Computed values

compound, space group, case, theory, remark, result, observed
Zn3HgS3Se, Pm, keeping the Cd3HgS3Se lattice, DFT (PBEsol), -, average nearest-neighbour interatomic distance 2.527 Å; mean distance between the zinc site and the 4 closest atoms 2.525 Å, -
Sc2GaAlO6, Cm, -, DFT (PBE), doubtful, hole conductivity effective mass (directional harmonic mean) 2.064 m0, -
rock-salt InN, Fm-3m, -, SevenNet-l3i5 (machine-learned potential), -, compression modulus 154 GPa, bulk modulus 170 GPa
AuCuI2, P3m1, -, WC, -, single-crystal elastic constant C13 35.13 GPa; single-crystal elastic constant C33 66.63 GPa; single-crystal elastic constant C44 7.77 GPa, -
Fe7Co, P-6m2, -, MACE-MPA-0 (machine-learned potential), -, E_f 0.13 eV atom⁻¹, -
ordered Si0.5Ge0.5, Pnma, +3% strain applied along the [010] axis, PBE0, -, calculated smallest valence-to-conduction band gap at the same k-point 1.165 eV, -
AgCu5AlSn, R3m, -, DFT (PBEsol), -, atomic volume 13.9 Å3/atom, -
Bi2O3, P-4b2, -, PBE+D3(BJ), doubtful: it includes the strain energy of another functional's geometry, total-energy difference E − E_P21/c 287.5 meV atom⁻¹, -
tetragonal calcium tungstate, -, -, DFT (PBEsol), -, atomic volume 12.8 Å3/atom, "volume 13.02 Å³/atom (298 K, diffraction)"
WMo3O12, Pm, -, HSE06 hybrid DFT, -, calculated band-gap energy 2.62 eV, -
Hf2ZrTi2S10, -, "free-standing 2D crystal, +1% in-plane uniaxial strain perpendicular to the shortest lattice vector", revPBE, -, calculated smallest valence-to-conduction band gap at the same k-point 0.992 eV, -
HfZr2TiO8, Pm, ε_biax = -1.5% in the (001) plane, DFT (PBEsol), -, atomic volume 19.6 Å3/atom, -